First-principles data

DFT (r2SCAN) predicts that orthorhombic BaSi2 [Pnma] (-3% axial strain in the [010] direction) has a volume of 29.2 Å³/atom. Measurements on unstrained BaSi2 (Pnma) find a volume of 29.03 Å³/atom (diffraction).

DFT (PBEsol) predicts that GaAlP2 [R3m] (-0.75% biaxial strain in the (0001) plane) has a volume of 20.1 Å³/atom.